MnB [I4$_1$/amd], vanadium substitutional on Mn, on 1 of 16 sublattice sites / DFT (r2SCAN) / substitution energy: -0.38 eV
CaLa2Ni4Ga2 [C2/m], Cu substituting for Ni (4-fold site), 1 in 12 / DFT (r2SCAN) / density of states within about 0.4 eV of the Fermi level: 0.610 states/eV per atom
Mg2Pd9Au [P4/mmm] / r2SCAN+rVV10 / density of states within about 0.4 eV of the Fermi level: 0.809 states/eV per atom
Hf2Rh2In [P4/mbm] / PET-MAD-S 1.6 (machine-learned potential) / formation energy: -0.78 eV per atom
Sn$_3$NbS$_8$, Ta substitutional on Nb in a sheet, on 1 of 4 sublattice sites / rev-vdW-DF2 (remark: doubtful: it includes the strain energy of another functional's geometry) / substitution energy: -0.40 eV
RuS [P4/nmm], atomically thin sheet, 1 ML / DFT (LDA) (remark: doubtful: it includes the strain energy of another functional's geometry) / formation energy: -0.40 eV per atom
BiInCsH [P3m1] / DFT (r2SCAN) / volume: 33.7 Å³ per atom
TaTl$_3$S$_4$ [I$\bar{4}$3m], Hg substitutional on Tl, on 1 of 12 sublattice sites / hybrid DFT (HSE06) / computed widest gap near the Fermi level: 1.358 eV / computed gap between filled and empty levels: 0.802 eV / net spin moment of the cell: 1 μB / largest spin moment on one atom: 0.348 μB [expt.: undoped TaTl3S4 (I-43m): band gap = 2.7 eV (optical absorption edge)]
(111) cubic Al$_3$Zr surface, film thickness 7.1 Å / hybrid DFT (HSE06) (remark: doubtful: it includes the strain energy of another functional's geometry) / surface energy: 1.18 J/m²
In2AlAs2Sb [Cm] / DFT (r2SCAN) / formation energy: -0.36 eV per atom
SnAg$_2$Se$_2$Te [Cmc2$_1$] / DFT-PBEsol / computed band gap: 0.00 eV
FePtNi2 [I4/mmm], (100) surface, 3.6 Å film / DFT (r2SCAN) / work function: 4.86 eV